First-principles data

- Sn$_{4}$Ba$_{8}$S$_{15}$ (Pca2$_{1}$, no. 29): RPBE lattice constant a 29.515 Å, lattice constant b 8.938 Å, lattice constant c 26.006 Å
- Ca3WO6 (P21/c): vdW-DF2 lattice constant a 5.635 Å, lattice constant b 5.915 Å, lattice constant c 9.895 Å, cell angle β 124.43 degrees; vs lab value: a = 5.54, b = 5.79 Å (powder XRD, on the paper's own axes)
- sodium metaborate (R$\bar{3}$c, no. 167): PBE+D3 lattice constant a 11.922 Å, lattice constant c 6.346 Å; vs lab value: a = 11.925, c = 6.439 Å (X-ray diffraction)
- In$_{2}$Zn$_{3}$S$_{6}$ (P3m1, no. 156): vdW-DF2 lattice constant a 4.007 Å, lattice constant c 18.994 Å; vs lab value: a = 3.87, c = 18.9 Å (X-ray diffraction)
- CuCsS$_{6}$ (P$\bar{1}$, no. 2): optB86b-vdW lattice constant a 7.062 Å, lattice constant b 10.668 Å, lattice constant c 11.161 Å, cell angle α 74.58 degrees, cell angle β 86.81 degrees, cell angle γ 78.46 degrees
- Cr2O3 (R-3c): r2SCANh lattice constant a 4.946 Å, lattice constant c 13.593 Å; vs lab value: a = 4.961 Å (corundum, 298 K)
- spinel cadmium selenochromite (Fd$\bar{3}$m, no. 227): r2SCAN+rVV10 lattice constant a 10.761 Å; vs lab value: a = 10.755 Å (spinel)
- manganese distannide (I4/mcm, no. 140): r²SCAN lattice constant a 6.733 Å, lattice constant c 5.577 Å; vs lab value: a = 6.66, c = 5.44 Å (CuAl2 type, X-ray diffraction)
- FeB-type zirconium monosilicide: BEEF-vdW lattice constant a 7.018 Å, lattice constant b 3.793 Å, lattice constant c 5.317 Å; vs lab value: a = 6.968, b = 3.778, c = 5.291 Å (diffraction, on the paper's own axes)
- KBO2 (R-3c): r2SCAN+D4 lattice constant a 12.737 Å, lattice constant c 7.153 Å; vs lab value: a = 12.79, c = 7.33 Å
- chromium(III) oxide chloride (Pmmn, no. 59): revPBE+D3 lattice constant a 3.168 Å, lattice constant b 3.868 Å, lattice constant c 7.698 Å; vs lab value: a = 3.179 Å (on the paper's own axes)
- double perovskite barium magnesium tungstate: BEEF-vdW lattice constant a 8.203 Å; vs lab value: a = 8.101 Å (single crystal, 100 K, single-crystal X-ray diffraction)
- A15 PbNb$_{3}$ (Pm$\bar{3}$n, no. 223): r2SCAN+rVV10 lattice constant a 5.335 Å; vs lab value: a = 5.27 Å (Cr3Si type)
- vanadium hemicarbide (Pbcn, no. 60): r2SCAN+D3 lattice constant a 4.489 Å, lattice constant b 5.713 Å, lattice constant c 4.979 Å; vs lab value: a = 4.57, b = 5.742, c = 5.026 Å (diffraction, on the paper's own axes)
- half-Heusler NiDySb: r2SCAN+D4 lattice constant a 6.289 Å; vs lab value: a = 6.308 Å (diffraction)
- sanbornite (barium disilicate): HSE06+D3 lattice constant a 13.430 Å, lattice constant b 7.636 Å, lattice constant c 4.573 Å; vs lab value: a = 13.53, b = 7.69, c = 4.63 Å (diffraction, on the paper's own axes)
- A15 Nb3Al (Pm-3n): HSE06 lattice constant a 5.167 Å; vs lab value: a = 5.186 Å (Cr3Si type, annealed)
- cubic Laves phase Cu$_{2}$Mg: r2SCAN+rVV10 lattice constant a 6.933 Å; vs lab value: a = 7.08 Å (C15)
- ZrW2O8 (P213): r2SCAN+D4 lattice constant a 9.193 Å; vs lab value: a = 9.18 Å (cubic, 2 K, high-resolution powder diffraction)
- C15 Co$_{2}$Hf (Fd$\bar{3}$m, no. 227): BEEF-vdW lattice constant a 6.923 Å; vs lab value: a = 6.896 Å (C15, 298 K)
- UO2 (Fm-3m): PBE+D3 lattice constant a 5.392 Å; vs lab value: a = 5.467 Å (fluorite)
- LiGdF4 (I41/a): BLYP lattice constant a 5.315 Å, lattice constant c 11.150 Å
- In$_{2}$Li$_{2}$GeS$_{6}$ (Cc, no. 9): SCAN lattice constant a 12.265 Å, lattice constant b 7.140 Å, lattice constant c 12.217 Å, cell angle β 110.12 degrees; vs lab value: a = 12.165, b = 7.084, c = 12.131 Å (single crystal, 296 K, single-crystal diffraction, on the paper's own axes)
- potassium metatantalate (Pm$\bar{3}$m, no. 221): revPBE lattice constant a 4.047 Å; vs lab value: a = 3.99 Å (cubic perovskite, 298 K)
- tetragonal lead(II) titanate (P4mm, no. 99): r²SCAN lattice constant a 3.843 Å, lattice constant c 4.482 Å; vs lab value: a = 3.904, c = 4.152 Å (tetragonal perovskite, 300 K)
- rhodium monogermanide (Pnma, no. 62): r²SCAN lattice constant a 5.654 Å, lattice constant b 3.334 Å, lattice constant c 6.412 Å; vs lab value: a = 5.704, b = 3.215, c = 6.504 Å (orthorhombic MnP-type, Pnma setting, single crystal X-ray diffraction, on the paper's own axes)
- manganese germanium diarsenide (I$\bar{4}$2d, no. 122): HSE06+D3 lattice constant a 5.795 Å, lattice constant c 10.893 Å
- Mo$_{10}$Ag$_{6}$O$_{33}$ (P$\bar{1}$, no. 2): r2SCAN+D4 lattice constant a 7.506 Å, lattice constant b 8.104 Å, lattice constant c 11.226 Å, cell angle α 83.81 degrees, cell angle β 77.31 degrees, cell angle γ 74.68 degrees
- VAg$_{2}$I$_{3}$O$_{11}$ (Pbca, no. 61): r²SCAN lattice constant a 7.107 Å, lattice constant b 35.039 Å, lattice constant c 7.841 Å
- Bi4Si3O12 (I-43d): HSEsol lattice constant a 10.234 Å; vs lab value: a = 10.3 Å (eulytite, neutron diffraction)
- rhombohedral samarium metal: vdW-DF-cx lattice constant a 3.581 Å, lattice constant c 25.799 Å; vs lab value: a = 3.63, c = 26.21 Å (rhombohedral)
- NaH (Fm-3m): r2SCAN+D3 lattice constant a 4.740 Å; vs lab value: a = 4.88 Å (rock salt, X-ray diffraction)